PBEsol run on monoclinic TeO2 (tellurium dioxide) (space group C2, #5), +1.5% biaxial strain in the (100) plane (remark: doubtful: it relaxed to a cell whose proportions differ from the given one's by over 8%) finished: lowest optical phonon at the zone centre (negative if imaginary) = 96.80 cm⁻¹, mean electronic relative permittivity = 5.315, long-wavelength refractive index (mean over directions) = 2.305; vs experiment: unstrained TeO2 (alpha, tetragonal paratellurite, P41212): electronic permittivity = 5.38 (single crystal, along c, 300 K, FT-IR reflectance); unstrained TeO2 (phase not stated): refractive index = 2.26 (at 633 nm, circularly polarised light)
PET-OMat-S (machine-learned potential) run on cubic Ni1 Pt1 V6 (space group Pm-3, #200) finished: lowest optical phonon at the zone centre (negative if imaginary) = 130.0 cm⁻¹
PBEsol run on cubic Al1 Hf1 Li1 Pt1 (space group F-43m, #216) finished: lowest optical phonon at the zone centre (negative if imaginary) = 154.6 cm⁻¹, mean electronic relative permittivity = 16.36, long-wavelength refractive index (mean over directions) = 4.045, birefringence (extraordinary less ordinary index) = 0.000
PBEsol run on MgCdS2 (space group R-3m) finished: lowest optical phonon at the zone centre (negative if imaginary) = 65.72 cm⁻¹
PBEsol run on rhombohedral As1 In5 P2 Sb2 (space group R3m, #160) finished: lowest optical phonon at the zone centre (negative if imaginary) = 26.34 cm⁻¹
MEAM (force field) run on L12 Fe3Pt (space group Pm-3m) finished: lowest optical phonon at the zone centre (negative if imaginary) = 144.9 cm⁻¹
r²SCAN run on hexagonal Pd5 Ru1 (space group P-62m, #189), +3% uniaxial strain along [11-20], other dimensions held finished: lowest optical phonon at the zone centre (negative if imaginary) = 86.65 cm⁻¹
EAM (force field) run on cubic Al1 Cu1 Ni1 Ti1 (space group F-43m, #216) finished: lowest optical phonon at the zone centre (negative if imaginary) = 161.7 cm⁻¹
PBEsol run on hexagonal Mg3BN3 (magnesium boron nitride) (space group P6_3/mmc, #194), +1.5% biaxial strain in the (0001) plane finished: lowest optical phonon at the zone centre (negative if imaginary) = 47.52 cm⁻¹
r²SCAN run on orthorhombic Cs1 Ga1 Hg2 Se4 (space group I222, #23) finished: lowest optical phonon at the zone centre (negative if imaginary) = 19.82 cm⁻¹, mean electronic relative permittivity = 5.230, long-wavelength refractive index (mean over directions) = 2.287
PBEsol run on orthorhombic Al1 N7 Sc6 (space group Immm, #71), +1.6% biaxial strain in the (001) plane, other dimensions held finished: lowest optical phonon at the zone centre (negative if imaginary) = -112.1 cm⁻¹
r2SCAN+D3(BJ) run on triclinic Br2 Cl1 In1 (space group P1, #1) finished: lowest optical phonon at the zone centre (negative if imaginary) = 58.08 cm⁻¹